Within HSE06+D3, monoclinic H1 I3 (P2_1/m) (at 4.5 GPa) is found to have a maximum first-shell I–neighbour separation r_max of 2.783 Å and a ΔV/V of -32.43 %.
Within r²SCAN+D3(BJ), C2H5Cl (P21/c) (at 2 GPa) is found to have a volume of 9 Å3/atom. Measurements on C2H5Cl (P21/c) at ambient pressure find a volume of 10.85 Å³/atom (100 K, diffraction).